CsLaO12P4 in P21, monoclinic by optB88-vdW → ΔHf -2.6 eV per atom
bismuth zinc oxyborate in Pba2, orthorhombic by HSE06+D3 → bulk modulus B0 111 GPa
CsCl-type IrZr by MS2 → cell volume per atom 18 Å³/atom [experiment: volume 18.26 Å³/atom (diffraction)]
inverse spinel diiron nickel tetraoxide in Imma, orthorhombic by r2SCAN+D3 (remark: D3 may have made this false) → ΔHf -1.6 eV per atom [experiment: NiFe2O4 (alloy, Fd-3m): formation enthalpy -1.585 eV/atom (298.15 K, assessed experimental thermochemistry)]
cementite-type Pd3Si by RPBE → ΔHf -0.6 eV per atom [experiment: formation enthalpy -253 kJ/mol (298 K)]
trirutile zinc tantalate by r2SCANh → static k value 38 [experiment: ZnTa2O6 (Pbcn): static permittivity 38 (ceramic, at microwave frequency)]
body-centered cubic elemental potassium by HSE06+D3 → lattice parameter a 5.152 angstrom [experiment: a = 5.225 Å (bcc, low temperature, samples possibly strained)]
BGSe in Pc, monoclinic by LDA → ΔHf -0.9 eV per atom
half-Heusler MnNiSb in F-43m by r2SCAN → ΔHf -0.4 eV per atom
dicobalt boride in I4/mcm, tetragonal by rVV10 → net spin moment 0.7 Bohr magnetons per atom [experiment: saturation moment per atom 0.507 μB (printed per 3d atom)]
Hf3Ge2 in P4/mbm by r2SCAN+D4 → cell volume per atom 19 Å³/atom
B2 thallium monochloride by revPBE (remark: of the electrons alone, at long wavelengths) → refractive index n 2.14, double refraction 0.000 [experiment: refractive index 2.2 (at 750 nm)]